At the SevenNet-0 (machine-learned potential) level, Fe2Co3Ni in P4mm shows a compression modulus of 193 GPa.
At the HSE12s level, marcasite-type ruthenium dinitride (uniaxial strain ε = +3% along [001]) shows a calculated energy gap of 0.00 eV.
At the AM05 level, tetragonal CuCd2AlS4 in No. 82 (constrained to the CuHg2AlS4 lattice) shows a calculated energy gap of 0.89 eV.
According to r²SCAN+SOC, tetragonal ordered In0.4Ga0.6P in No. 119 has a calculated Eg^dir of 1.473 eV. Experimentally, In0.4Ga0.6P (alloy, F-43m) has a band gap of 1.85 eV (approximate, 30-35 nm film made by In ion implantation into GaP(111) and annealing).
According to HISS, monoclinic Co4CdInGe4 in No. 12 has an electronic DOS in a window of about ±0.4 eV centered on the Fermi energy of 0.375 states/eV per atom.
At the GGA-PBEsol level, triclinic ordered InAl0.5Ga0.5S3 in No. 1 (remark: without LO-TO splitting) shows a highest Γ-point phonon frequency of 479 1/cm.
At the GGA-PBEsol level, tetragonal TaNbCu3Al3 in No. 99 ((001) in-plane biaxial strain of +1.5%) shows a lowest zone-center optical phonon frequency (negative if imaginary) of 112.8 1/cm.
According to GGA-PBEsol, AlBP2 in Cm has a compression modulus of 113 GPa.
According to PET-OMAD-S+D3(BJ) (machine-learned potential), triclinic Hf2TiSe3S3 in No. 1 (at a pressure of 1.5 GPa) has a lowest zone-center optical phonon frequency (negative if imaginary) of 68.08 1/cm.
At the evGW0@r²SCAN level, MoSSe in Cm shows a calculated energy gap of 1.36 eV. In experiments on MoSSe (P3m1), the optical gap is 1.68 eV (film, 1 layer, photoluminescence).
At the GFN1-xTB (tight binding) level, monoclinic ordered Mo0.5W0.5Se0.75S1.25 in No. 8 (remark: doubtful: it relaxed to a cell whose proportions differ from the given one's by over 8%) shows a highest Γ-point phonon frequency of the simulation cell of 429.6 1/cm and an excess enthalpy over a mechanical mixture of P-6m2 MoWSe4 and P-6m2 MoWS4 of -31.71 meV per atom.
According to B3LYP, rhombohedral RbBiS2 in No. 166 has a calculated Eg^dir of 2.869 eV.
According to HSE06+D3, tetragonal Bi2OS2 in No. 129 ((110) in-plane biaxial strain of -1.5%) has a lattice parameter a of 3.908 Å, a lattice parameter c of 13.76 Å, a D_calc of 7.872 g cm⁻³, a mean nearest-neighbor separation of 2.471 Å, a shortest S nearest-neighbour distance of 2.480 Å and a distance from sulfur to the furthest atom in its first coordination sphere of 2.812 Å. In experiments on unstrained Bi2OS2 (tetragonal layered, CeOBiS2 type, P4/nmm), a = 3.961, c = 13.802 Å (300 K, synchrotron powder XRD).
According to GLLB-SC, trigonal Cd3Zn3SeTe5 in No. 156 (uniaxial strain ε = +1% along [0001]) has a calculated Eg^dir of 0.750 eV.
At the DD-r²SCANH level, orthorhombic LuAt3 in No. 63 shows a calculated Eg^dir of 3.196 eV.
At the r²SCAN+D3(BJ)-ATM level, rhombohedral LaY3O6 in No. 146 shows a static dielectric constant ε0 of 16.9.
At the optB88-vdW level, cubic Ba3MgN in No. 221 shows a formation energy from the elements of -0.31 eV atom⁻¹.
According to optB88-vdW, tetragonal Sr2SbBr in No. 141 has an elastic constant C33 of 43.90 GPa, an elastic constant C44 of 13.05 GPa, a νH of 0.234, a longitudinal wave speed cL in a polycrystal of 3.502 km s⁻¹, a vt (polycrystal) of 2.063 km s⁻¹ and a Debye temperature (elastic) of 205.1 K.
According to TPSS, monoclinic Al4N3P in No. 6 has an average volume per atom of 12.6 Å^3/atom.
At the GGA-PBEsol level, Mg3ZrRh4 in R-3m shows a lowest zone-center optical phonon frequency (negative if imaginary) of 111.8 1/cm, a phonon-limited in-plane resistivity ρab at room temperature of 6.931 micro-ohm cm, a 300 K lattice-scattering resistivity along c of 8.029 micro-ohm cm, an electron-phonon coupling parameter of 0.150 and an electron mean free path λ (300 K) of 17.37 nm.
According to GW (G0W0 from HSE06), cubic NaNbF6 (sodium hexafluoroniobate(V)) in No. 225 has a calculated Eg^dir of 11.06 eV.
According to r²SCAN, Y2BiO2 in I4/mmm (+2.4% biaxial strain in the (100) plane) (remark: without LO-TO splitting) has a highest Γ-point phonon frequency of 533 1/cm.
According to DFT-LDA, orthorhombic MoAlSi in No. 43 has a formation energy from the elements of -0.44 eV atom⁻¹.
According to GGA-PBEsol, orthorhombic Cu2ZnSiS2Se2 in No. 42 (biaxially strained by -3% in the (001) plane, cell otherwise fixed) has a lowest zone-center optical phonon frequency (negative if imaginary) of 61.05 1/cm.
At the SCAN level, tetragonal ordered Sn0.25Ge0.125Si0.625 in No. 111 (uniaxial strain ε = +1.5% along [110]) shows a calculated Eg^dir of 0.455 eV.
At the r²SCAN level, monoclinic Y3Sc2AlN6 in No. 12 shows a formation energy from the elements of -1.79 eV atom⁻¹.
According to r²SCAN, BaCuO2 in Cmcm has a formation energy from the elements of -1.84 eV atom⁻¹.
At the r²SCAN level, rhombohedral YAsO3 in No. 160 (remark: doubtful) shows a directionally averaged hole effective mass (harmonic mean) of 2.954 mₑ.
At the r²SCAN level, tetragonal FeCo4Zn3 in No. 123 (remark: doubtful) shows an elastic constant C44 of 128.7 GPa, a νH of 0.329, a longitudinal wave speed cL in a polycrystal of 5.180 km s⁻¹, a vt (polycrystal) of 2.615 km s⁻¹ and a Debye temperature (elastic) of 384.4 K.
According to HSE, pyrite-type cadmium peroxide ((110) in-plane biaxial strain of -3.6%) has an average volume per atom of 12.1 Å^3/atom.
At the HSE level, tetragonal Ba2PtH4 in No. 139 (remark: doubtful: two programs disagree under PBEsol) shows a D_calc of 6.426 g cm⁻³ and a lattice parameter c of 14.59 Å.
At the HSE12s level, CoNiZnSn in I-4m2 (on the lattice of CoNiZnGe) shows a magnetic moment per atom of 0.42 Bohr magnetons per atom.